- Hf4N in Cmmm, constrained to the Ti4N lattice: GGA-PBEsol computed bandgap 0.00 eV
- Au3Cu2In in P-6m2: GGA-PBEsol (remark: doubtful) density of states within about 0.2 eV of the Fermi energy 0.265 states/eV per atom
- LiMgPdSn-type MnFeCoSi: GGA-PBEsol VRH Poisson's ratio 0.299, aggregate compressional wave velocity VP 7.319 km s⁻¹, polycrystalline shear wave velocity 3.918 km s⁻¹, Debye temperature from elastic constants 593.2 K
- LuMoO4Cl in P-1: GGA-PBEsol lowest q = 0 optical phonon frequency ν_opt (minus sign if imaginary) 60.08 cm^-1, one-third of the trace of the high-frequency dielectric tensor 3.899, long-wavelength index of refraction (isotropic average) 1.974
- CdMg2Zn2S2Te3 in Cm: r²SCAN heat of formation -0.88 eV per atom
- Ba4InGa5Si2 in Imm2: r²SCAN heat of formation -0.54 eV per atom
- Ni4NbV3 in I4/mmm: SevenNet-0 (machine-learned potential) heat of formation -0.13 eV per atom
- TaCu2Al3 in P4/mmm: PET-OMat-S (machine-learned potential) lowest q = 0 optical phonon frequency ν_opt (minus sign if imaginary) 80.91 cm^-1
- CaPdZn6 in P4/mmm: HSE lowest q = 0 optical phonon frequency ν_opt (minus sign if imaginary) 45.39 cm^-1
- Cu2HgPbS4 in I-42m, -1% equibiaxial strain in (001): r²SCAN lattice parameter a 5.571 Å, c 11.37 Å, density 6.239 g/cm3, average nearest-neighbour interatomic distance 2.365 Å, distance from sulfur to the closest atom in its first coordination shell 2.292 Å, longest S bond length in the first coordination shell 2.602 Å
- CaZrPbO5 in P-1: GGA-PBEsol hole eff. mass (directional harmonic avg.) 2.256 m₀, Voigt–Reuss–Hill shear modulus 45.73 GPa, Hill-averaged Young's modulus 122.8 GPa, maximum phonon frequency at Γ (simulation cell) 685.9 cm^-1, VRH Poisson's ratio 0.342, aggregate compressional wave velocity VP 5.549 km s⁻¹
- HfCuPtPd in Pmmm: SevenNet-l3i5 (machine-learned potential) bulk elastic modulus 183 GPa
- Mg6SSe2Te3 in Pm: r²SCAN lowest q = 0 optical phonon frequency ν_opt (minus sign if imaginary) 41.34 cm^-1, one-third of the trace of the high-frequency dielectric tensor 4.627, long-wavelength index of refraction (isotropic average) 2.151
- MnGe4 in Im-3m: GGA-PBEsol magnetization M 0.53 μB per atom
- TaTiN2 in Pmma: r²SCAN average volume per atom 10.3 Å^3/atom
- MgHgS2 in P3m1: HISS average volume per atom 24.0 Å^3/atom
- stannite-type Cu2ZnSiTe4: HSE average volume per atom 26.8 Å^3/atom
- ScCd3AlO6 in R3m: r²SCAN (remark: without LO-TO splitting) highest optical phonon frequency at Γ 718 cm^-1
- GaAl4P2As3 in I-4m2: r²SCAN heat of formation -0.63 eV per atom
- ZnRhF6 in R-3: r²SCAN lowest q = 0 optical phonon frequency ν_opt (minus sign if imaginary) 137.1 cm^-1
- GaAl2As3 in C2221: HSE computed bandgap 2.11 eV
- 1T-molybdenum ditelluride: HSE (remark: doubtful: it includes the strain energy of another functional's geometry) heat of formation -0.11 eV per atom [expt.: MoTe2 (P21/m): formation enthalpy = -84 kJ/mol (powder, 298.15 K, quoted from O'Hare and Hope)]
- Ti2RhZn in Fm-3m: PET-OMAD-S (machine-learned potential) heat of formation -0.42 eV per atom
- full-Heusler MnIr2Al: HISS density of states within about 0.2 eV of the Fermi energy 0.239 states/eV per atom, spin polarization around the Fermi energy 36.67 %, largest atomic spin magnetic moment 4.205 μ_B